Simulation summary

r2SCAN gives CaZr2C2O (space group P4/nmm) a volume of 13 A^3/atom. r2SCAN+rVV10 predicts that TaNbO5 (space group P-1) has a volume of 12 A^3/atom. r2SCAN gives Ba2SnS4 (space group Pnma) a volume of 30 A^3/atom. Experimentally, Ba2SnS4 (Pna21) has a volume of 29.54 Å³/atom (diffraction). r2SCAN+rVV10 predicts that V2WMo2O12 (space group P2_1/c) has a volume of 16 A^3/atom. r2SCAN+U gives TiVO4 (space group I4_1md) a volume of 10 A^3/atom. r2SCAN+rVV10 predicts that GeNb2Mo2S8 (space group Imm2) has a volume of 19 A^3/atom. HSEsol gives SrAg15CuCd7Ge8Se32 (space group P1) a volume of 26 A^3/atom. r2SCAN gives NaW4Si8N16 (space group P-6m2) a volume of 11 A^3/atom. r2SCAN gives PdPtAg2 (space group R-3m) a volume of 16 A^3/atom. r2SCAN predicts that ZrZnAl22As24 (space group P3m1) has a volume of 23 A^3/atom. r2SCAN+rVV10 predicts that LiSrAs (space group P63/mmc) has a volume of 23 A^3/atom. Measurements on LiSrAs (Pnma) find a volume of 23.13 Å³/atom (295 K, diffraction). r2SCAN predicts that BaCoSi (space group P4/nmm) has a volume of 26 A^3/atom.